Calculated properties

Within LAK, tetragonal ordered SnS0.5Se0.5 (P-4m2) is found to have a calculated E_g of 0.0 eV.
Within HSE06, monoclinic intermetallic Ni2Fe2Co2Pd (Pm) (Pm order with 42% unlike pairs) is found to have a calculated E_g of 0.0 eV.
Within HSE06+D3(BJ), monoclinic C20H8S2 (P21/c) (at 3 GPa) is found to have a calculated E_g of 2.5 eV.
Within HSE06+D3, monoclinic C2H6Zn (P21/c) (at 4 GPa) is found to have a calculated E_g of 5.2 eV.
cubic strontium calcium oxide (Sr3CaO) (Pm-3m) was studied in HSE06, where its calculated E_g equals 0.0 eV.
Within PBEsol, orthorhombic Ag3PSe4 (Pmn21) (-0.8% biaxial strain in the (100) plane) is found to have a calculated E_g of 0.3 eV.
4H-carborundum (started as P63mc (form 2)) was studied in B3LYP, where its calculated E_g equals 3.8 eV. When SiC (P63mc) is measured, the band gap is 3.26 eV (4H, indirect).
Pb2Zn3S5 (R3m) (at 3 GPa) was studied in r²SCAN0, where its calculated E_g equals 1.9 eV.
hexagonal intermetallic Co5Al (P-62m) (+1% biaxial strain in the (0001) plane) was studied in LDA, where its calculated E_g equals 0.0 eV.
tetragonal intermetallic Fe6GaCd (P4/mmm) was studied in HSE06 (remark: doubtful: it relaxed to a cell whose proportions differ from the given one's by over 8%), where its calculated E_g equals 0.0 eV.
Within r2SCAN, Ga5Al3P5As3 (Pm) is found to have a calculated E_g of 0.8 eV.
Ge2H4O2SSe (Pc) (at 3 GPa) was studied in RS-DDH, where its calculated E_g equals 3.9 eV.
In6NSb5 (Pmmm) was studied in PBEsol, where its calculated E_g equals 0.0 eV.
Within GW (G0W0@HSE06), cubic SiC2N4 (Pn-3m) (+2.4% biaxial strain in the (111) plane) is found to have a calculated E_g of 7.0 eV.
monoclinic CuAgAl2S3Te (Cm) was studied in LDA, where its calculated E_g equals 1.0 eV.
Within evGW0@r²SCAN, orthorhombic AgCNS (-2% uniaxial strain along [001]) is found to have a calculated E_g of 4.1 eV. As measured, AgCNS (C2/c) has a band gap of 3.4 eV (powder, nanostructure, diffuse reflectance).
Within HSE06, LuGa2Al2 (I4/mmm) (+1% biaxial strain in the (001) plane) is found to have a calculated E_g of 0.0 eV.
Within r2SCAN, cubic barium uranium copper oxide (Ba2UCuO6) (Fm-3m) is found to have a calculated E_g of 0.0 eV.
C16H8Br8GaS4Se8 (C2/c) (+1% uniaxial strain along [001]) was studied in HISS, where its calculated E_g equals 0.0 eV.
rhombohedral titanium cobalt sulfide (Ti3CoS6) (R3) (R3 order with 55% unlike pairs) was studied in HSE06, where its calculated E_g equals 0.5 eV. Experimentally, Co0.3333TiS2 (alloy) has a band gap of 0 eV (a metal, no gap).
orthorhombic magnesium cadmium mercury selenide (MgCdHgSe3) (C2221) was studied in r²SCAN+D4, where its calculated E_g equals 1.0 eV.
rhombohedral cadmium chromium vanadium oxide (CdCr2VO6) (R3) was studied in HSE06 (remark: doubtful: the run may have ended in a false, metastable or unconverged electronic or spin state), where its calculated E_g equals 0.0 eV.
trigonal intermetallic Fe2Co (P-3m1) (-2.4% biaxial strain in the (0001) plane) was studied in HSE06, where its calculated E_g equals 0.0 eV.
Within PBEsol, hexagonal MnSe (manganese monoselenide) (P63/mmc) (spins up-up-down-down) is found to have a calculated E_g of 0.0 eV. Experiment gives MnSe (NaCl type, Fm-3m) a band gap of 2.5 eV.
cubic lanthanum nickel oxide (La2Ni2O7) (Fd-3m) was studied in HISS, where its calculated E_g equals 1.8 eV.
Within HSE06, cubic BaCaSnBiO6 (F-43m) (on the lattice of BaSrSnBiO6) is found to have a calculated E_g of 0.0 eV.
Within HSE06, Ba2HfOS3 (Immm) (+0.5% biaxial strain in the (001) plane) is found to have a calculated E_g of 2.6 eV.
triclinic intermetallic Pd2Cu13 (P-1) was studied in r²SCAN+SOC, where its calculated E_g equals 0.0 eV.
orthorhombic Th4N2As2SO (C222) was studied in sX-LDA, where its calculated E_g equals 0.6 eV.
orthorhombic intermetallic BaLa2Hg4 (Immm) was studied in PBEsol, where its calculated E_g equals 0.0 eV.
orthorhombic ordered RbTa0.5Nb0.5O3 (Imm2) was studied in PBEsol, where its calculated E_g equals 2.1 eV.
trigonal In5BAs4Sb2 (P3m1) was studied in r2SCAN, where its calculated E_g equals 0.0 eV.